Simulation summary

Q: What does r2SCAN+rVV10 give for orthorhombic MgH2 (magnesium hydride) (#61)?
A: The volume is 9 Å³ per atom.
In experiments on MgH2 (P42/mnm), the volume is 10.27 Å³/atom (diffraction).

Q: What does DD-r2SCANH give for triclinic CaSi2O5 (#2)?
A: The theoretical band gap is 8.9 eV.

Q: What does HSEsol give for monoclinic Cu8Mg4Ge4Te15Se (#8)?
A: The density is 5.48 g/cm³ and the energy above competing phases is 20 meV/atom.

Task: estimate the r2SCAN result for an interstitial Se atom (Se_i) in cubic ScHf3N4 (#221).
Answer: change of the cell's net moment with one Se atom added 0.00 μB

Task: estimate the r2SCAN result for the (10-13) surface of trigonal La2AgIn3 (#156).
Answer: surface energy 0.9 J/m²

Task: estimate the r2SCAN+U result for LaMn3V4O12 (Im-3).
Answer: theoretical band gap 0.5 eV

Q: What does RPBE give for the (0001) surface of hexagonal iron germanide (#191)?
A: The adsorption energy of O by RPBE is 0.188 eV.

Task: estimate the PBEsol result for the (130) surface of V3GeN (Cmcm).
Answer: work function 4.3 eV

Task: estimate the r2SCAN+rVV10 result for the (100) surface of cubic RhSbSe (#198).
Answer: surface energy 1.2 J/m²

Task: estimate the r2SCAN+rVV10 result for tetragonal SrTi2Bi2O (#123).
Answer: formation energy -1.4 eV per atom

Task: estimate the r2SCAN result for Cu16Zn7NiSn8S32 (P1).
Answer: magnetic moment 0.0 μB per atom

Q: What does derived from a search for surface states (r2SCAN) give for tetragonal CdAl4Sb4S (#82) (remark: may differ on a face or cut of like energy)?
A: The share of the crystal's semilocal gap that the face keeps is 70 %.

Q: What does G₀W₀@r2SCAN give for Ba3CaTi4O12 (I4mm)?
A: The theoretical band gap by G0W0 is 3.72 eV.

Task: estimate the r2SCAN result for orthorhombic K2CdSnO4 (#31).
Answer: electronic permittivity by r2SCAN 3.14

Task: estimate the r2SCAN+U result for monoclinic Ca2V3O8 (#12).
Answer: volume 12 Å³ per atom

Q: What does r2SCAN+U give for triclinic K2Cu3Ge5O14 (#2)?
A: The bulk modulus is 62 GPa.